Simulation summary

[GW (G0W0@r2SCAN)] rhombohedral HgGa4As4Se (R3m) (remark: doubtful: the k-mesh, or the interpolation on it, may be too coarse): calculated band gap = 1.07 eV
[WC] trigonal Mn6N (P-31m), ε_biax = -1.6% in the (0001) plane: calculated band gap = 0.00 eV
[HSE06+D3(BJ)] monoclinic Bi3SbTe6 (Pm): calculated band gap = 0.76 eV
[GGA-PBEsol] orthorhombic AgCu2Pt (Ama2): calculated band gap = 0.00 eV
[r²SCAN] trigonal SrCoO6Br (P312), ε_[0001] = -1%, uniaxial: calculated band gap = 1.35 eV
[HSEsol] monoclinic BaSnS2 (Pm): calculated band gap = 1.21 eV [experiment: BaSnS2 (monoclinic, P21/c): band gap = 2.4 eV]
[mTASK] Al4PAs2Sb (I-4), on the lattice of Ga4PAs2Sb: calculated band gap = 2.12 eV
[LAK] monoclinic Sn2GeSi (C2/m) (remark: doubtful: so small a gap may close between the k-points): calculated band gap = 0.08 eV
[PBE0] In3P2Bi (I-4m2): calculated band gap = 0.26 eV
[rVV10] rhombohedral SnPS3 (R-3), ε_[11-20] = -1%, uniaxial: calculated band gap = 1.39 eV
[HSE] L12 CrPt3 (Pm-3m), +2.25% biaxial strain in the (110) plane, other dimensions held: calculated band gap = 0.00 eV
[HSE] cubic LiScNiSi (F-43m), ε_biax = +2.4% in the (001) plane: calculated band gap = 0.84 eV
[HSE] ZrAuZn (P63/mmc): calculated band gap = 0.00 eV
[GGA-PBEsol] monoclinic MoAs2 (molybdenum diarsenide) (C2/m), C2/m before relaxation: calculated band gap = 0.00 eV [experiment: band gap = 0 eV (a metal, no gap)]
[B3LYP] monoclinic In4SnO8 (C2/m): calculated band gap = 3.00 eV
[HSE] orthorhombic Ti3Fe3Ir3InGa2 (Imm2): calculated band gap = 1.22 eV
[DFT-LDA] tetragonal Na2GaAlO4 (I-4): calculated band gap = 3.58 eV
[r2SCAN+rVV10] trigonal ScInAlN3 (P3m1), ε_biax = -1% in the (0001) plane: calculated band gap = 2.02 eV
[HSE06+D3(BJ)] rhombohedral Zr3TiTe8 (R-3m): calculated band gap = 0.00 eV
[r²SCAN] tetragonal SrRhSi (P4/nmm): calculated band gap = 0.00 eV
[HSE] Cu2Sb-type manganese aluminum germanide, ε_biax = -2% in the (110) plane: calculated band gap = 0.00 eV [experiment: unstrained MnAlGe (P4/nmm): band gap = 0 eV (metallic, no gap)]
[r²SCAN] AgBF4 (Cmcm): calculated band gap = 3.67 eV
[HSE12s+SOC] In2Ga2AsSb3 (Pmm2) (remark: doubtful: so small a gap may close between the k-points): calculated band gap = 0.08 eV
[vdW-DF-cx] orthorhombic Sn4PbS2Se3 (Imm2), external pressure of 1 GPa: calculated band gap = 0.00 eV
[HSE12s] tetragonal Ga5N4As (I-4m2): calculated band gap = 0.00 eV
[GW (G0W0@HSE06)] orthorhombic In3AlP2Sb2 (Pmm2): calculated band gap = 0.88 eV
[PBE0-1/3] β-gallium(II) sulfide (P6_3/mmc), [1-100]–[11-20] shear strain: +3.38%: calculated band gap = 3.56 eV [experiment: unstrained GaS (P63/mmc): band gap = 2.4 eV (approximate)]
[GGA-PBEsol] HfSi (Cmcm), on the lattice of TiSi: calculated band gap = 0.00 eV
[HSE] tetragonal BaSrGa2Si2 (P4mm): calculated band gap = 0.00 eV
[r2SCANh] tetragonal SnGeO4 (I-4m2), (001) plane strained biaxially by -2.4%, remaining dimensions unchanged: calculated band gap = 3.36 eV
[DFT-LDA] rhombohedral Sc2InSe (R3m): calculated band gap = 0.00 eV
[GGA-PBEsol] RbCsNa2SeS (Imm2): calculated band gap = 2.15 eV